Crystal, Space group, System, Functional, Remark, Result, lab value
GeSb2Se4, R-3m, "(10-11) surface, 3.5 Å film", r2SCAN, -, density of electronic states g(E) within roughly 0.2 eV on either side of the Fermi level 0.359 states/eV per atom, -
La2YAlO6, P21, -, r2SCAN, -, volume per atom 15 Å^3/atom, -
Re, P6_3/mmc, "neutral Re vacancy (Vac_Re) (site 1 of 2), 36-atom cell, from the pure elements", EAM (force field), -, energy of formation 3.5 eV, -
ordered Zn0.5Cd0.5CO3, R-3, "neutral Zn-on-Cd antisite defect (Zn_Cd), 40-atom cell", PBE, -, calculated largest eigenvalue gap in the neighborhood of the Fermi level 3.026 eV; calculated E_gap (HOMO-LUMO) 3.026 eV, -
ordered Zr0.25Ti0.75N, Cmmm, "vanadium-for-Zr substitution, 1 in 4", HSE06, -, total spin moment per cell 0.718 μB; largest atomic spin magnetic moment 1.715 μB, -
GaP, -, "(110) surface plane, 17.3 Å film", PBEsol, -, conduction band minimum below the vacuum level 4.3 eV, "electron affinity = 3.74 eV ((110) face, photoemission ionisation energy less the band gap)"
ordered Sn0.5Ge0.5O2, P-42_1m, "Al-for-Sn substitution (Al_Sn), 1 in 4", r2SCAN, -, calculated largest eigenvalue gap in the neighborhood of the Fermi level 2.360 eV; calculated E_gap (HOMO-LUMO) 0.000 eV, -
wurtzite CdO, P63mc, "(11-20) surface, 3.6 Å film", PBE+D3, -, ionization potential 6.0 eV, -
ordered Zr0.5Ti0.5Te2, P2/m, "2D form, 1 layer", PBE+D3(BJ), -, work function Φ 4.8 eV, -
B20 PtAl, P213, "(110) surface, 10.4 Å film", PW91, -, density of electronic states g(E) within roughly 0.2 eV on either side of the Fermi level 0.360 states/eV per atom, -
LaBiAl2O6, I-42m, "(100) surface, 8.1 Å film", PBE, -, surface formation energy 1.1 J m⁻², -
AuAsP2Se7, C2, -, GLLB-SC, doubtful, orientationally averaged effective hole mass (harmonic average) 0.708 m₀, -
rhombohedral NdAlO3, -, -, MACE-MPA-0 (machine-learned potential), -, formation energy -3.4 eV atom⁻¹, "formation enthalpy = -1794.1 kJ/mol, or -3.7189 eV/atom (perovskite, 298 K)"
ordered AlSe0.5S0.5, P-6m2, "neutral S vacancy defect (Vac_S), under +1.5% of biaxial strain in the (0001) plane (on the ordered crystal's own axes), 32-atom cell", PBE+D3(BJ), -, calculated largest eigenvalue gap in the neighborhood of the Fermi level 0.665 eV; calculated E_gap (HOMO-LUMO) 0.665 eV, -
hexagonal TaB2, -, "(11-20) surface plane, 4.6 Å film", PBEsol, -, surface formation energy 2.9 J m⁻², -
ordered Sn0.75Si1.25GeC, P3m1, "neutral C vacancy defect (Vac_C) (site 1 of 4), 48-atom cell, from the pure elements", LDA, doubtful: it includes the strain energy of another functional's geometry, energy of formation 0.3 eV, -
delafossite AgAlO2, R-3m, "(11-20) surface, 8.6 Å film", SevenNet-l3i5 (machine-learned potential), -, surface formation energy 1.0 J m⁻², -
YZrCl2, R3m, "2D form, 2 layers", PBE+D3(BJ), doubtful, work function Φ 4.9 eV, -
Zr2NiZnGe2, Immm, "(010) surface, 7.7 Å film", PBEsol, -, density of electronic states g(E) within roughly 0.2 eV on either side of the Fermi level 0.672 states/eV per atom, -
LaLuAl2O6, Imm2, -, PBEsol, doubtful: the cell and its end members may not have kept one structure, mixing energy relative to LaAlO3 and LuAlO3 in the Imma structure 17.93 meV per atom, -
ordered Cd0.25Hg0.25Zn0.5S, P3m1, "(11-20) surface plane, 6.0 Å film", HSE06@PBE, -, calculated lowest direct bandgap 2.862 eV, -
corundum-type In2O3, R-3c, "(0001) surface, 7.3 Å film", PBE0@PBE, -, calculated band gap 3.7 eV, "bulk In2O3 (corundum (α), R-3c): optical gap = 3.7 eV"
InAs, -, "neutral In vacancy defect (Vac_In), 32-atom cell, In-rich", PET-OMat-S+D3(BJ) (machine-learned potential), -, energy of formation 3.0 eV, -
ordered Cd0.75Zn0.25Se, Cm, -, Stillinger-Weber (force field), -, lowest optical phonon frequency at Γ (imaginary shown as negative) 74.82 cm⁻¹, -